Simulation summary

Q: What does r2SCAN meta-GGA give for Al2GaP2As (space group Imm2)?
A: The E_f is -0.63 eV per atom.

Task: estimate the PET-MAD-S 1.6 (machine-learned potential) result for Hf3NbC2Si2 (space group P-6m2).
Answer: E_f -0.81 eV per atom

Q: What does LAK give for Pt3Rh2CuAl6 (space group Cmmm) (remark: doubtful: it includes the strain energy of another functional's geometry)?
A: The E_f is -0.91 eV per atom.

Q: What does r2SCAN+D3(BJ) give for CuRhI6 (space group C2/m)?
A: The E_f is -0.43 eV per atom.

Q: What does r2SCAN+D3(BJ) give for VNb2WSe8 (space group Pmm2)?
A: The E_f is -0.85 eV per atom.

Task: estimate the r2SCAN meta-GGA result for monoclinic NiCo2Se4 (space group C2/m).
Answer: E_f -0.30 eV per atom

Q: What does DFT (PBEsol) give for TiAg (space group P4/mmm)?
A: The E_f is 0.05 eV per atom.
In experiments on TiAg (P4/nmm), the formation enthalpy is -3.199 kJ/mol (powder, direct synthesis calorimetry).

Q: What does MS2 give for MoSn3Se8 (space group P3m1) (remark: doubtful: it includes the strain energy of another functional's geometry)?
A: The E_f is -0.33 eV per atom.

Task: estimate the PET-OMat-S (machine-learned potential) result for NbRu5C4 (space group P4/mmm).
Answer: E_f 0.74 eV per atom

Q: What does MACE-MPA-0 (machine-learned potential) give for HfBi2 (space group Pnma)?
A: The E_f is -0.08 eV per atom.

Q: What does DFT (PBEsol) give for CsNbO3 (space group P4mm)?
A: The E_f is -2.56 eV per atom.

Task: estimate the SevenNet-0 (machine-learned potential) result for CdHg2ZnS4 (space group P1).
Answer: E_f -0.41 eV per atom

Task: estimate the PET-MAD-S 1.6 (machine-learned potential) result for NaAuSe (space group P63/mmc).
Answer: E_f -0.65 eV per atom

Q: What does BEEF-vdW give for TlIrS2 (space group P63/mmc)?
A: The E_f is -0.37 eV per atom.

Task: estimate the PET-OMat-S (machine-learned potential) result for Ta2W3Ti2 (space group R-3m).
Answer: E_f 0.01 eV per atom

Task: estimate the DFT-LDA result for MgCuSn2 (space group Cmcm).
Answer: E_f -0.02 eV per atom

Q: What does r2SCAN meta-GGA give for InAlNSb (space group P3m1)?
A: The E_f is -0.11 eV per atom.

Q: What does LAK give for SnTi3C2Se2 (space group P3m1) (remark: doubtful: it includes the strain energy of another functional's geometry)?
A: The E_f is -0.60 eV per atom.

Task: estimate the SOGGA result for HfZr3Ti3Sn (space group P3m1).
Answer: E_f -0.13 eV per atom

Task: estimate the r2SCAN meta-GGA result for In2BiSe (space group R-3m).
Answer: E_f -0.23 eV per atom

Task: estimate the r2SCAN meta-GGA result for Sn3Ge5Se8 (space group P1) (remark: doubtful: it includes the strain energy of another functional's geometry).
Answer: E_f -0.29 eV per atom

Q: What does MS-B86bl give for Ca2CoPO6 (space group Fm-3m)?
A: The E_f is -2.02 eV per atom.

Task: estimate the SOGGA result for CeCoNiAs2 (space group P4/nmm) (remark: doubtful: it includes the strain energy of another functional's geometry).
Answer: E_f -0.89 eV per atom

Task: estimate the HSE06 hybrid DFT result for KFeF6 (space group R-3) (remark: doubtful: it includes the strain energy of another functional's geometry).
Answer: E_f -2.09 eV per atom